First-principles data

Mg16Cd7Sb2Te23 in P1
functional: HSEsol
calculated band gap: 1.89 eV

K8Ag8Mg8HfSn7O32 in P1
functional: HSE
calculated band gap: 2.96 eV

TaNF2 in P-6m2
functional: HSE
calculated band gap: 3.11 eV

BeCl2 in R3m
functional: HSE
calculated band gap: 4.86 eV

K2MoO4 in C2/m
functional: DD-r²SCANH with spin-orbit coupling
calculated band gap: 8.09 eV

AlTeI in Pnma
functional: HSE
calculated band gap: 3.02 eV

Ga3BAs4 in Pmn21
functional: HSE
calculated band gap: 1.43 eV

BaInSe in P4/nmm
functional: HSE
calculated band gap: 0.00 eV

La3GaO6 in Cmc21
functional: HSE
calculated band gap: 5.51 eV

Be3SeS2 in Pmn21
functional: HSE
calculated band gap: 3.11 eV

AlIrCl6 in C2
functional: DD-r²SCANH with spin-orbit coupling
calculated band gap: 4.95 eV

Ca2MgSc2HfO8 in P21/c
functional: HSEsol
calculated band gap: 5.34 eV

Ga24B8N31F in P1
functional: HSE
calculated band gap: 2.16 eV

ordered Ga1.75Al0.25O3 in R-3
functional: HSE
calculated band gap: 5.01 eV

TaIrSn in P42/mmc
functional: DD-r²SCANH with spin-orbit coupling
calculated band gap: 0.87 eV
measured: TaIrSn (F-43m): optical gap = 2.4 eV (diffuse reflectance)

Bi7AlSi8O28 in C2
functional: B3LYP
calculated band gap: 4.04 eV

ordered Hf0.5Zr0.5SiSe in P4mm
functional: r²SCAN
calculated band gap: 0.00 eV

SrAg2SiSe4 in I222
functional: HSE
calculated band gap: 0.97 eV

CuZn3AlSe2S3 in C222
functional: HSE
calculated band gap: 2.57 eV

Hf21Te8Se6 in Imm2
functional: r²SCAN+rVV10
calculated band gap: 0.00 eV

ordered Hg0.25Zn0.75Te in I-42m
functional: r²SCAN
calculated band gap: 1.11 eV

Pb3HfO8 in P2/c
functional: HSE
calculated band gap: 1.79 eV

Ce2ZrO6 in P21/m
functional: r²SCAN
calculated band gap: 2.13 eV

LiZnSiPN4 in I-4
functional: DD-r²SCANH with spin-orbit coupling
calculated band gap: 5.67 eV

NaMgB13C in Ima2
functional: DD-r²SCANH
calculated band gap: 2.77 eV

Sc3HfN4 in Pm-3m
functional: r²SCAN
calculated band gap: 0.00 eV

MnZrO4 in P2/c
functional: HSE
calculated band gap: 3.14 eV

NaBiTiO4 in P2/c
functional: HSE
calculated band gap: 3.54 eV

GaRhO3 in C2/m
functional: HSE
calculated band gap: 3.04 eV

Rb6K2Na3InAl4F24 in R-3m
functional: DD-RSH-CAM with spin-orbit coupling
calculated band gap: 7.38 eV

ZnAlPS in Pmn21
functional: HSE
calculated band gap: 2.93 eV

PbSn3O8 in Cmmm
functional: HSE
calculated band gap: 1.83 eV